DFT results

When C3H5N9 [P-1, triclinic] is calculated with PET-MAD-S 1.6+D3(BJ) (machine-learned potential), the volume is 9.6 Å³ per atom. Measurements on it find a volume of 9.92 Å³/atom (150 K, diffraction). We ran PET-OMAD-S (machine-learned potential) on Li2SiSe3 [Cmc21] and found that its volume is 22.6 Å³ per atom. We ran r2SCAN on IrTa4 [I4/m, tetragonal] and found that its volume is 17.1 Å³ per atom. We ran HSE06+D3 on As2S3 [P-1, triclinic] (+1% uniaxial strain along [010]) and found that its volume is 25.9 Å³ per atom. Experiment gives unstrained As2S3 (P-1) a volume of 24.42 Å³/atom (diffraction). When SrCoPdO6 [P-31c] is calculated with r2SCAN, the volume is 13.1 Å³ per atom. When Al3InP3Sb [Pmm2, orthorhombic] (+2% uniaxial strain along [001]) is calculated with rSCAN, the volume is 23.9 Å³ per atom. When AsOsSe [P21/c, monoclinic] is calculated with PET-OMat-S (machine-learned potential), the volume is 18.2 Å³ per atom. When TaMnIr6 [P4/mmm] (spins parallel) is calculated with LDA, the volume is 13.9 Å³ per atom. When Zr6FeCd5 [Immm] (at 6 GPa) is calculated with r2SCAN, the volume is 19.6 Å³ per atom. When Co2GaHf2InIr2 [P-4m2, tetragonal] (+1% biaxial strain in the (001) plane) is calculated with PET-OMat-S (machine-learned potential), the volume is 16.2 Å³ per atom. When Rh6ZnPt [Cmmm] is calculated with HSE06, the volume is 13.7 Å³ per atom. We ran rVV10 on C10H6O6 [C2/c, monoclinic] (at 3 GPa) and found that its volume is 8.7 Å³ per atom. When C10H6O6 (C2/c) at ambient pressure is measured, the volume is 10.47 Å³/atom (296 K, diffraction). We ran PBEsol on TiMoSi6C8 [R3m] (at 10 GPa) and found that its volume is 10.5 Å³ per atom. When Hf6NO [R-3, rhombohedral] (at 1.5 GPa) is calculated with SevenNet-0 (machine-learned potential), the volume is 17.3 Å³ per atom. When Ru3V2Y [P4/mmm, tetragonal] is calculated with MACE-MPA-0 (machine-learned potential), the volume is 15.8 Å³ per atom. We ran GAM on In7GaP2As6 [Pmm2] (-1% biaxial strain in the (001) plane) and found that its volume is 28.6 Å³ per atom.